HSE06+D3(BJ) gives ZnYNS (R-3m) an effective mass of electrons of 0.28 m_e.

HSE06 predicts that Ga3SbNAs3 (Amm2) (on the lattice of Ga3AlNAs3) has an average DOS within approximately ±0.2 eV of the Fermi level of 0.277 states/eV per atom.

PBEsol predicts that In2Ag (P63/mmc) has a lattice constant a of 3.349 Å, a c of 13.48 Å, a mass per unit volume of 8.558 g/cm^3 and an average nearest-neighbour interatomic distance of 2.877 Å.

GAM predicts that Al2In3P2As3 (R3m) has a harmonic average of the effective mass of holes over crystal directions of 0.135 m_e.

HISS gives Nb5Ta (Cmmm) a K0 of 192 GPa.

HSE06 gives ordered Ba0.5Sr0.5Ga (P4/mmm) an average DOS within approximately ±0.2 eV of the Fermi level of 0.473 states/eV per atom and a Fermi velocity averaged over the Fermi surface of 7.037 10⁵ m/s.

HSE06 gives Rb2TeI6 (Fm-3m) (on the lattice of Cs2TeI6) a theoretical lowest direct band-gap energy E_dir of 2.336 eV.

r2SCAN gives Pb2CdMgSb4 (I-4) an enthalpy of formation of -0.07 eV/atom.

MACE-MPA-0 (machine-learned potential) predicts that Ag2InAu (P4mm) (remark: without LO-TO splitting) has an ω_max(Γ) of 133 cm^-1.

SG4 predicts that HfTiWN3 (I4mm) has an enthalpy of formation of -1.23 eV/atom.

MACE-MPA-0+D3(BJ) (machine-learned potential) gives Zn2GeTe4 (I-42m) an elastic modulus C44 of 21.13 GPa, a Poisson's ratio (Voigt–Reuss–Hill average) of 0.327, a polycrystalline longitudinal elastic wave velocity vl of 2.917 km/s, a transverse wave speed cT in a polycrystalline solid of 1.480 km/s and a θD from the mean sound velocity of 159.4 K.

TM predicts that Hf2RhAu3 (P4mm) (+1% uniaxial strain along [110]) has a volume per atom of 17.5 A^3/atom.

HSE06 predicts that CaIn2SnO6 (R3) (at 3 GPa) has a theoretical lowest direct band-gap energy E_dir of 3.585 eV.

PBEsol gives AuCu3 (Pmmm) an average DOS within approximately ±0.2 eV of the Fermi level of 0.293 states/eV per atom, a Fermi velocity averaged over the Fermi surface of 9.266 10⁵ m/s, an isotropic shear modulus μ (Hill approximation) of 48.25 GPa, an isotropic Young's modulus in the Voigt–Reuss–Hill (VRH) scheme of 132.2 GPa, a ħω_p (directional average) of 7.781 eV and a ρ × λ (directional average) of 8.415 10⁻¹⁶ Ω m². Measurements on AuCu3 (fcc, Fm-3m) find a Young's modulus of 114.74 GPa (polycrystal).

SevenNet-l3i5 (machine-learned potential) gives Hf2SrBaO6 (R3) a transverse wave speed cT in a polycrystalline solid of 2.577 km/s and a θD from the mean sound velocity of 342.4 K.

PBEsol predicts that AgMgCa4 (P4/mmm) has an average DOS within approximately ±0.2 eV of the Fermi level of 0.968 states/eV per atom, an isotropic shear modulus μ (Hill approximation) of 13.42 GPa, an isotropic Young's modulus in the Voigt–Reuss–Hill (VRH) scheme of 34.24 GPa, an elastic modulus C11 of 47.36 GPa, an elastic modulus C12 of 12.27 GPa and an elastic modulus C13 of 18.95 GPa.

PET-OMat-S (machine-learned potential) predicts that AlRu2Mn (R-3m) has an enthalpy of formation of -0.40 eV/atom.

PET-OMAD-S (machine-learned potential) gives TiWGe (P-62m) an isotropic shear modulus μ (Hill approximation) of 73.92 GPa, an isotropic Young's modulus in the Voigt–Reuss–Hill (VRH) scheme of 196.4 GPa, an elastic modulus C11 of 308.6 GPa, an elastic modulus C12 of 163.7 GPa, an elastic modulus C13 of 142.8 GPa and an elastic modulus C33 of 231.3 GPa.

AM05 gives Mg4NbBiN6 (Cm) a theoretical energy gap of 1.37 eV.

r2SCAN predicts that ZrCaGeO5 (C2/c) (+1.6% biaxial strain in the (001) plane) has a softest optical mode frequency at q = 0 (negative if unstable) of 15.90 cm^-1, an average electronic part of the relative permittivity of 3.609 and a long-wavelength index of refraction (isotropic average) of 1.900.

PBEsol gives AuCs5O2S (P4/mmm) a K0 of 23 GPa.

PBEsol predicts that AlN (P42/mnm) (remark: without LO-TO splitting) has an ω_max(Γ) of 806 cm^-1. Experiment gives AlN (F-43m) a highest zone-centre phonon of 646 cm⁻¹ (film, infrared spectroscopic ellipsometry).

HSE06 gives LaGd2Al3Te6 (P1) a maximum site-projected spin moment of 6.907 μB.

WC predicts that V4C3 (Cmmm) has a theoretical energy gap of 0.00 eV.

PBEsol+DMFT predicts that Co3NiMn4 (Im-3m) has a maximum long-time d-shell magnetic moment in the paramagnetic phase of 3.365 μB and a highest instantaneous on-site magnetic moment of the d electrons of 3.561 μB.

r2SCAN gives ordered CaSe0.8Te0.2 (I4/m) (-2% biaxial strain in the (001) plane) (remark: without LO-TO splitting) an ω_max(Γ) of 231 cm^-1.

HSE06+BSE gives Mg6TiO8 (Fm-3m) (+0.75% uniaxial strain along [001]) an exciton binding energy (lowest direct state) of 1.867 eV, an excitation energy of the lowest-lying bright excitonic state of 3.852 eV and a n(589 nm) with excitonic effects of 1.900.

r2SCAN+SOC gives BaSrCu2As2 (P-3m1) a volume per atom of 23.7 A^3/atom.

PBEsol predicts that Ni3Si (I4/mmm) has a softest optical mode frequency at q = 0 (negative if unstable) of 193.8 cm^-1.

HSEsol predicts that Zr3N2 (R-3m) (+2.4% uniaxial strain along [1-100], other dimensions held) has an average DOS within approximately ±0.2 eV of the Fermi level of 0.312 states/eV per atom, a ΔE vs. the undeformed cell of 10.22 meV per atom and a uniaxial tensile stress (negative in compression) of 9.355 GPa.

rVV10 predicts that MoWSnS6 (Cm) (+1% uniaxial strain along [010]) has a theoretical lowest direct band-gap energy E_dir of 0.323 eV.

PBEsol predicts that TiCu2Al (F-43m) (on the lattice of TiCu2Ga) has a softest optical mode frequency at q = 0 (negative if unstable) of 174.8 cm^-1, an e-ph coupling constant of 0.379 and an electron mean free path (EMFP) at 300 K of 4.282 nm.